Simulation summary

compound; symmetry; case; functional; remark; result; measured
Cu2InAlO4; C2/m; -; MACE-MPA-0+D3(BJ) (machine-learned potential); -; volume 12.0 Å3/atom; -
SnSi5C4Ge2; P1; neutral Si interstitial, 24-atom cell; r2SCAN meta-GGA; -; maximum host-atom displacement Δr_max 1.127 angstrom; -
ordered Y5Ge1.5Si1.5; P-62m, #189; neutral Y self-interstitial (Y_{i}), 32-atom host supercell; GGA-PBE; -; maximum host-atom displacement Δr_max 1.014 angstrom; -
WS2; -; 2D sheet; DFT-LDA; -; E_vac − E_CBM 4.09 eV; -
wurtzite MgTe (11-20); P63mc, #186; 6.8 Å thin film; DFT-LDA; doubtful: it includes the strain energy of another functional's geometry; γ_surf 0.42 J/m^2; -
Ag (001); -; 12.0 Å thin film; r2SCAN meta-GGA; doubtful: it includes the strain energy of another functional's geometry; γ_surf 0.95 J/m^2; Ag (Fm-3m): mean surface energy 1.1 J/m² (at the melting point)
Ta2O5 (001); C2/m, #12; 13.8 Å thin film; DFT-LDA; -; E_vac − E_CBM 4.67 eV; Ta2O5 (phase not stated): electron affinity 3.3 eV
Nb2ZrSnO8; I-42m, #121; -; GGA-PBEsol; doubtful: the cell and its end members may not have kept one structure; formation energy referenced to the P-4m2 phases of NbZrO4 and NbSnO4 1.567 meV atom⁻¹; -
orthorhombic CaCl2; Pnnm; (010) surface, 12.8 Å film; r2SCAN meta-GGA; -; "mean nearest-neighbour distance 2.706 angstrom; extent of the slab's atomic coordinates along the surface normal 12.23 angstrom; minimum atomic pair distance r_min 2.657 angstrom"; -
TaWGeSi3; Amm2, #38; Sb substituting for Si (Sb_{Si}) (next to 5 Si, 2 Ta and 3 W), 1 in every 18 substituted; GGA-PBEsol; -; "unit-cell edge length a 4.637 angstrom; cell parameter along the b axis 4.635 angstrom; c-axis length 8.095 angstrom; average distance from the dopant site to its 10 nearest neighbors 2.762 angstrom; relative change in mean atomic volume 1.732 %"; -
RuCoAl; I4mm; -; GGA-PBEsol; without LO-TO splitting; ω_max(Γ) 340 cm^-1; -
marcasite-type FeSe2 (010); Pnnm, #58; 8.7 Å thin film; r2SCAN+rVV10; doubtful: the gap is so narrow that the bands may be crossed or inverted; theoretical band gap 0.10 eV; bulk FeSe2 (Pnnm): band gap 0.9 eV
ordered Si1.5Ge0.5C (100); Imm2, #44; 6.2 Å thin film; GGA-PBEsol; -; γ_surf 1.62 J/m^2; -
Sr2CoNiO5; P4/mmm, #123; -; TPSS; doubtful: it includes the strain energy of another functional's geometry; formation enthalpy -1.79 eV/atom; -
GaAl; C2/m; (100) surface, 9.5 Å film; r2SCAN meta-GGA; doubtful; density of states within about 0.2 eV of the Fermi energy 0.436 states/eV per atom; -
CuPt-ordered GaP0.5As0.5; -; neutral Ga-site vacancy (V_{Ga}) (next to 1 As and 3 P), 28-atom host supercell; MS2; -; "theoretical maximum bandgap in the neighbourhood of the Fermi energy 1.459 eV; theoretical electronic gap between occupied and empty levels 0.000 eV"; undoped GaP0.5As0.5 (alloy, F-43m): band gap 2.0 eV (300 K)